{"formula": "La6Tl3In", "sg": "Pmm2", "xc": "PBEsol", "ΔEf [eV per atom]": -0.38}
{"formula": "PdAg₂", "sg": "P3̄m1", "xc": "LDA", "ΔEf [eV per atom]": -0.05}
{"formula": "Rb₂MnCl₅Br", "sg": "I4mm", "xc": "HSE06", "remark": "doubtful: it includes the strain energy of another functional's geometry", "ΔEf [eV per atom]": -1.46}
{"formula": "ordered AgAl₀.₅Ga₀.₅S₂", "sg": "I4̄", "xc": "PBEsol", "ΔEf [eV per atom]": -0.65}
{"formula": "YCuOS", "sg": "R3̄m", "xc": "LDA", "remark": "doubtful: it includes the strain energy of another functional's geometry", "ΔEf [eV per atom]": -2.30}
{"formula": "AlIn2GaTe2SeS", "sg": "Cm", "xc": "LAK", "remark": "doubtful: it includes the strain energy of another functional's geometry", "ΔEf [eV per atom]": -0.58}
{"formula": "BaSi2", "sg": "P63/mmc", "experiment": "BaSi2 (Pnma): formation enthalpy -140 kJ/mol (powder, Knudsen effusion vapour pressures)", "xc": "r2SCAN+SOC", "ΔEf [eV per atom]": -0.43}
{"formula": "Cd₆Ga₂N", "sg": "Fm3̄m", "xc": "r2SCAN", "ΔEf [eV per atom]": 0.25}
{"formula": "Ga₂Al₂PBi₃", "sg": "Amm2", "xc": "HSE06", "remark": "doubtful: it includes the strain energy of another functional's geometry", "ΔEf [eV per atom]": -0.09}
{"formula": "YCoC₂", "sg": "Amm2", "xc": "LDA", "ΔEf [eV per atom]": -0.45}
{"formula": "Cd2Al2O5", "sg": "R3m", "xc": "PBEsol", "ΔEf [eV per atom]": -1.98}
{"formula": "YCoAl₂", "sg": "Cmcm", "xc": "PET-OMat-S (machine-learned potential)", "ΔEf [eV per atom]": -0.54}